[PET-MAD-S 1.6 (machine-learned potential)] cubic Ac (Fm-3m): cell volume per atom = 45.5 Å³ per atom
[PBE] monoclinic HgCd5S3Te3 (Pm): cell volume per atom = 31.0 Å³ per atom
[PET-OMAD-S (machine-learned potential)] orthorhombic IrMo2RuSi8 (Cmmm): cell volume per atom = 15.0 Å³ per atom
[PET-OMat-S (machine-learned potential)] monoclinic ordered Zn0.5Hg0.5S (Cm): cell volume per atom = 23.3 Å³ per atom
[r²SCAN] rhombohedral Nb2TaC3 (R32): cell volume per atom = 11.6 Å³ per atom
[PBE] Ta3NbC4 (Pm-3m): cell volume per atom = 11.2 Å³ per atom
[MACE-MPA-0 (machine-learned potential)] orthorhombic ordered Sc0.6In0.4N (Immm): cell volume per atom = 12.1 Å³ per atom
[LDA] trigonal K2GeF6: cell volume per atom = 12.8 Å³ per atom; vs expt.: volume = 14.13 Å³/atom (diffraction)
[PET-OMAD-S (machine-learned potential)] monoclinic ordered CuSe0.5S1.5 (Pm): cell volume per atom = 16.5 Å³ per atom
[PET-OMat-S+D3(BJ) (machine-learned potential)] monoclinic SnSSe (C2/m): cell volume per atom = 24.3 Å³ per atom
[EAM (force field)] tetrataenite (NiFe): cell volume per atom = 11.3 Å³ per atom; vs expt.: volume = 11.49 Å³/atom (diffraction)
[LDA] monoclinic Sn2Pb3S5 (C2/m): cell volume per atom = 23.9 Å³ per atom
[PBE] tetragonal AlYF6 (P4/mmm): cell volume per atom = 16.6 Å³ per atom
[PET-OMat-S (machine-learned potential)] trigonal AlGaNAs (P3m1): cell volume per atom = 17.1 Å³ per atom
[AM05] trigonal ordered Mg0.25Cd0.75O (P3m1): cell volume per atom = 15.4 Å³ per atom
[PET-MAD-S 1.6 (machine-learned potential)] rhombohedral HfSiC2 (R3m): cell volume per atom = 13.1 Å³ per atom